With PBE, we obtain for TaNbO₅ [P2₁/m, no. 11] an average volume per atom of 14.1 Å^3/atom.

Calculations on ZrSiC₂ [P3m1, no. 156] with r2SCAN yield an average volume per atom of 13.4 Å^3/atom.

With PET-OMat-S (machine-learned potential), we obtain for Co₄NiSi₁₀ [C2/m, no. 12] (under uniaxial strain of +1.6% in the [001] direction) an average volume per atom of 12.9 Å^3/atom.

Calculations on Fe4O5 [Cmcm] with MACE-MPA-0 (machine-learned potential) yield an average volume per atom of 10.7 Å^3/atom. Experiment gives it a volume of 9.94 Å³/atom (diffraction).

With LDA, we obtain for LiSbO₂ [P4mm, no. 99] (under uniaxial strain of -0.8% in the [110] direction) an average volume per atom of 13.9 Å^3/atom.

Calculations on Si₅C₃Ge₂ [I4̄m2, no. 119] (biaxially strained by +1.6% in the (001) plane) with PBE+D3(BJ) yield an average volume per atom of 13.9 Å^3/atom.

With PBEsol, we obtain for Ti₂W₅ [Fmmm, no. 69] (under uniaxial strain of -1% in the [100] direction) an average volume per atom of 15.6 Å^3/atom.

Calculations on AlB₃N₃P [P3m1, no. 156] (at 1 GPa) with GFN1-xTB (tight binding) yield an average volume per atom of 8.6 Å^3/atom.

Calculations on Al₄ZrC₄ [P3̄m1, no. 164] (under uniaxial strain of +1% in the [11̄00] direction) with r2SCAN yield an average volume per atom of 11.9 Å^3/atom.

Calculations on CaMoS₂Cl [I4̄m2, no. 119] (under uniaxial strain of -1.5% in the [100] direction) with PET-OMAD-S (machine-learned potential) yield an average volume per atom of 23.2 Å^3/atom.

Calculations on PbCdTe₂ [P6̄m2, no. 187] (at 4.5 GPa) with LDA yield an average volume per atom of 31.4 Å^3/atom.

With PET-OMAD-S (machine-learned potential), we obtain for Au₄NCl [I4̄m2, no. 119] an average volume per atom of 17.7 Å^3/atom.

With PBE, we obtain for DyPtBi [F4̄3m, no. 216] an average volume per atom of 26.0 Å^3/atom.

With r2SCAN, we obtain for monoclinic sodium carbonate (biaxially strained by -1% in the (010) plane) an average volume per atom of 11.0 Å^3/atom. Experimentally, unstrained Na2CO3 (C2/m) has a volume of 11.39 Å³/atom (110 K, diffraction).

Calculations on HfWO5 [Amm2] with PBEsol yield an average volume per atom of 14.0 Å^3/atom.

With rigid-ion Morse (force field), we obtain for CaCoO₂ [P4/mmm, no. 123] (under uniaxial strain of -2% in the [100] direction) an average volume per atom of 12.1 Å^3/atom.

With PBE, we obtain for NbRu [P4/mmm, no. 123] (under uniaxial strain of +2.4% in the [110] direction) an average volume per atom of 16.0 Å^3/atom. In the lab, unstrained NbRu (P4/mmm) shows a volume of 15.21 Å³/atom (diffraction).

With LDA, we obtain for rock-salt niobium nitride an average volume per atom of 10.3 Å^3/atom. Experiment gives it a volume of 10.52 Å³/atom (diffraction).

Calculations on rock-salt ZrN [Fm-3m] with LDA yield an average volume per atom of 11.5 Å^3/atom. Experimentally, it has a volume of 11.99 Å³/atom (diffraction).

Calculations on VCo₂Si₆ [P3̄m1, no. 164] with MACE-MPA-0 (machine-learned potential) yield an average volume per atom of 13.7 Å^3/atom.

Calculations on PbSi₄C₅ [R3m, no. 160] with GFN1-xTB (tight binding) yield an average volume per atom of 12.3 Å^3/atom.

Calculations on In₈AsPSb₆ [Imm2, no. 44] (under uniaxial strain of +0.75% in the [100] direction) with PET-OMAD-S (machine-learned potential) yield an average volume per atom of 32.6 Å^3/atom.

Calculations on schreibersite (triiron phosphide) with r2SCAN yield an average volume per atom of 11.4 Å^3/atom.

With PET-OMat-S (machine-learned potential), we obtain for CaPb₂ [P6₃/mmc, no. 194] an average volume per atom of 32.8 Å^3/atom.